Computed values

1. LaScO3 [P21/m], (001) surface, 12.8 Å film: DFT-HSE06 calculated smallest direct gap 4.816 eV [experimental value: bulk LaScO3 (Pnma): band gap 6.0 eV (onset of optical conductivity)]
2. HfIn₂O₇Si [Cm, monoclinic]: DFT-HSE06 calculated smallest direct gap 4.456 eV
3. BaClHO [Pnma, orthorhombic], (010) slab, 9.5 Å film: TASK (remark: doubtful: the result may have an error that comes from the set-up or the analysis) calculated smallest direct gap 5.890 eV
4. Br₂ClIn [C2, monoclinic]: rVV10 calculated smallest direct gap 2.247 eV
5. HMgN [Ama2, orthorhombic], (110) slab, 8.8 Å film: rev-vdW-DF2 calculated smallest direct gap 2.202 eV
6. Cl₃Li₂Tl [Immm, orthorhombic], (010) slab, 7.7 Å film: DFT-PBEsol calculated smallest direct gap 3.373 eV
7. Ag₂CaS₂ [P3̄m1, trigonal], (112̄0) slab, 10.3 Å film: TM calculated smallest direct gap 1.022 eV
8. GeSb₂Te₄ [Pbam, orthorhombic]: TASK calculated smallest direct gap 0.599 eV
9. orthorhombic SiAs2 [Pbam]: HSE06+D3 calculated smallest direct gap 1.755 eV
10. NaAsS2 [C2/c]: DFT (LDA) calculated smallest direct gap 1.431 eV [experimental value: NaAsS2 (P21/c): band gap 2.23 eV]
11. AlGa₂InO₆ [R3̄, rhombohedral], (112̄0) slab, 7.8 Å film: DFT-PBEsol calculated smallest direct gap 2.150 eV
12. K₂Pd₃Te₄ [Fmmm, orthorhombic]: DFT-r2SCAN calculated smallest direct gap 0.614 eV
13. Lu₂MgO₆Ti [P2₁/c, monoclinic], (010) slab, 8.3 Å film: HSE03 calculated smallest direct gap 4.393 eV
14. MgGa2GeN4 [I-42m], (100) surface, 11.4 Å film: r²SCAN+SOC calculated smallest direct gap 0.383 eV
15. HgP₂ [Pna2₁, orthorhombic]: HISS calculated smallest direct gap 2.416 eV, hole mass (harmonic mean over directions) 0.452 m_e
16. Cd₅SSeTe₃ [Cm, monoclinic], (010) slab, 8.9 Å film: DFT-HSE06 calculated smallest direct gap 2.262 eV